At the TASK level, CaGaAlSe2S2 (P21) (+0.8% biaxial strain in the (010) plane) shows a calculated energy band gap of 2.5 eV.
At the PBEsol level, cobalt aluminum oxide (CoAlO₃) (R-3) (on the lattice of TiAlO3) (remark: doubtful: two programs disagree under PBEsol) shows a calculated energy band gap of 0.9 eV.
According to HSE06, beryllium lead tin telluride (BePb$_{2}$SnTe$_{4}$) (P2/m) has a calculated energy band gap of 0.0 eV.
According to LDA, K$_{2}$Rb$_{2}$SeTe (R3m) has a calculated energy band gap of 1.8 eV.
At the N12 level, copper gold iodide (CuAuI$_{2}$) (P-4m2) shows a calculated energy band gap of 0.5 eV.
According to r2SCAN, B$_{2}$AsSb (R3m) (+2.4% equibiaxial strain in (0001)) has a calculated energy band gap of 0.9 eV.
According to DD-RSH-CAM, scandium indium nitride (Sc$_{5}$InN$_{6}$) (Pmmm) has a calculated energy band gap of 1.7 eV.
At the HISS level, indium copper oxide (In$_{2}$CuO$_{4}$) (P4/ncc) (remark: not the ground state) shows a calculated energy band gap of 2.7 eV.
According to GW (G0W0 from r2SCAN), the K-Mg-Bi compound KMgBi (P4/nmm) has a calculated energy band gap of 1.3 eV. Measurements on it find a band gap of 0.02 eV (single crystal, 5.2 K, scanning tunnelling spectroscopy).
According to LDA, the La-Pt-Pb compound La$_{2}$PtPb$_{3}$ (Imm2) has a calculated energy band gap of 0.0 eV.
According to r2SCAN, Ti$_{2}$CSi (Imm2) has a calculated energy band gap of 0.0 eV.
At the HSE06+D3(BJ) level, Ca$_{2}$CdIBr$_{5}$ (Cm) (uniaxial strain ∥ [010]: +1.2%) shows a calculated energy band gap of 3.8 eV.
According to HSE06, rock-salt InAs (Fm-3m) (+2% biaxial strain in the (001) plane) has a calculated energy band gap of 0.0 eV. As measured, unstrained InAs (F-43m) has a band gap of 0.36 eV (300 K).
According to HSE06, YPt$_{2}$B$_{2}$C (yttrium platinum borocarbide) (I4/mmm) has a calculated energy band gap of 0.0 eV. Experiment gives it a band gap of 0 eV (LuNi2B2C type, a metal, no gap).
At the r2SCAN level, Au$_{2}$CuSbSe$_{4}$ (I-42m) shows a calculated energy band gap of 0.0 eV.
According to r2SCAN0, MgZn$_{2}$Se$_{2}$Te (Cm) has a calculated energy band gap of 3.4 eV.